{"compound": "Ag2Ba2SeTeF2", "space_group": "P4mm", "system": "under biaxial strain of +1.5% in the (100) plane", "method": "optB88-vdW", "calculated band gap [eV]": 1.13}
{"compound": "N", "space_group": "P63/mmc", "system": "pressure: 1.5 GPa", "observed": "N2 (Pa-3): optical gap = 8.5 eV (film, 6 K, VUV absorption)", "method": "DD-PBE0", "calculated band gap [eV]": 13.33}
{"compound": "Li5PS", "space_group": "P4/mmm", "system": "+0.8% strain applied along the [001] axis", "method": "rev-vdW-DF2", "calculated band gap [eV]": 1.40}
{"compound": "Cu2BaGeS4", "space_group": "P3121", "system": "under biaxial strain of +1.6% in the (0001) plane", "observed": "unstrained Cu2BaGeS4 (P3121): band gap = 2.49 eV (UV-vis diffuse reflectance)", "method": "revPBE0", "calculated band gap [eV]": 3.14}
{"compound": "Nb-Rh compound Nb4Rh", "space_group": "I4/m", "method": "vdW-DF-cx", "calculated band gap [eV]": 0.00}
{"compound": "titanium sulfide TiS2", "space_group": "P63mc", "system": "under biaxial strain of +1.6% in the (0001) plane", "observed": "unstrained TiS2 (C6 (CdI2 type), P-3m1): optical gap = 0.7 eV (298 K, near-stoichiometric, slightly Ti-rich)", "method": "HSE12", "calculated band gap [eV]": 1.19}
{"compound": "Pb5S3Se2", "space_group": "C2/m", "method": "HSE06", "calculated band gap [eV]": 0.83}
{"compound": "ZnAgNO4", "space_group": "I-4", "method": "TPSS", "calculated band gap [eV]": 1.69}